First-principles data

Formula & Space group & System & Method & Remark & Result & measured \\
\hline
ferrosilite (ferrous metasilicate) & Pbca & - & r²SCAN+rVV10 & in its own antiferromagnetic order & net moment 0.00 μB per atom & - \\
beta-Ti3Au & - & - & BEEF-vdW & - & spin moment of Ti 0.00 μB & - \\
CsSmCdSe3 & Cmcm & r2SCAN+rVV10 optimized structure & DD-r²SCANH & 4f levels left out & computed least direct gap 3.69 eV & band gap 2.47 eV (single crystal, (010) face) \\
δ-MoN & P63mc & - & rev-vdW-DF2 & - & net moment 0.00 μB per atom & - \\
spinel cadmium chromite & - & - & GGA-PBE & the highest polar mode's & TO phonon at Γ 558 cm⁻¹ & - \\
CsCeCdSe3 & Cmcm & - & optB86b-vdW & - & spin moment of Ce 0.99 μB & - \\
BaHgS2 & Pmc21 & - & vdW-DF3-opt2 & - & volume 27.6 Å³ per atom & volume 27.86 Å³/atom (296 K, diffraction) \\
beta-strontium cyanamide & - & based on the r2SCAN crystal structure & HISS & - & computed band gap 4.94 eV & - \\
calcite-type VBO3 & R-3c & - & r2SCAN meta-GGA & - & spin moment of V 1.60 μB & - \\
Fe4O5 & Cmcm & - & BEEF-vdW & - & spin moment of Fe 3.50 μB; spin moment of O 0.17 μB & - \\
chalcopyrite zinc germanium arsenide & - & - & r²SCAN+D4 & - & energy of formation -0.23 eV per atom & formation enthalpy -73.2 kJ/mol \\
szomolnokite (FeSO4·H2O) & C2/c & - & GGA-PBE & - & isotropic shear modulus 23.7 GPa; isotropic Young's modulus 60.6 GPa; isotropic Poisson's ratio 0.276; elastic constant C11 107 GPa; elastic constant C12 51.9 GPa; elastic constant C13 26.4 GPa & - \\